Simulation summary

Formula  Symmetry  measured  Functional  Calculated energy gap [eV]
TeO3  C2/m  TeO3 (R-3c): optical gap 3.1 eV (at an unstated temperature, by diffuse reflectance)  HSE06@PBE  3.63